First-principles data

## FeSi-type RuSi [P2$_{1}$3, #198]
WC results
calculated lowest direct bandgap: 0.321 eV
experimental value: band gap 0.31 eV (activated resistivity)

## S$_{4}$VW [C2/m, #12], freestanding sheet, 4 layers thick
optB88-vdW results
mean density of states in a window of roughly ±0.2 eV centred on E$_{F}$: 0.497 states/eV per atom

## Cs2SnI6 [Fm-3m], neutral Ne interstitial, 36-atom cell, from the pure elements
GGA-PBEsol results
energy of formation: 0.6 eV

## K2NiF4-type F$_{4}$MgRb$_{2}$ [I4/mmm, #139], sodium dopant on a magnesium site, sublattice concentration 1/5
GGA-PBE results
remark: doubtful: it includes the strain energy of another functional's geometry
energy of substitution: 5.3 eV

## D024 Ni$_{3}$Ti
MACE-MPA-0 (machine-learned potential) results
volume per atom: 12 Å^3/atom
experimental value: volume 11.67 Å³/atom (diffraction)

## CdMg$_{2}$O$_{3}$ [R3, #146]
r²SCAN results
electron effective mass: 0.30 m₀

## D023 ZrAl3 [I4/mmm], (100) surface, 10.0 Å film
GGA-PBE results
⟨d$_{NN}$⟩: 2.837 Å
slab thickness d between the centres of the outermost atoms: 8.402 Å
minimum interatomic distance: 2.803 Å

## hexagonal close-packed Y
revTPSS results
mean density of states in a window of roughly ±0.4 eV centred on E$_{F}$: 1.670 states/eV per atom

## CsK$_{2}$RbSe$_{6}$ [Cm, #8]
GGA-PBEsol results
volume per atom: 32 Å^3/atom

## GeO$_{2}$Sn [P4/nmm, #129], neutral oxygen-site vacancy (next to 4 Sn), 32-atom supercell, referenced to the pure elements
rev-vdW-DF2 results
energy of formation: 4.1 eV

## MAX-phase AlNTi$_{2}$, oxygen dopant on a nitrogen site, sublattice concentration 1/8
GGA-PBEsol results
mean density of states in a window of roughly ±0.4 eV centred on E$_{F}$: 0.442 states/eV per atom

## MoTe$_{2}$ [P2$_{1}$/m, #11], freestanding sheet, 2 layers thick
r2SCAN+rVV10 results
remark: doubtful: the average over energy may be far from the value at the Fermi level itself, and can even change the other way
mean density of states in a window of roughly ±0.2 eV centred on E$_{F}$: 0.200 states/eV per atom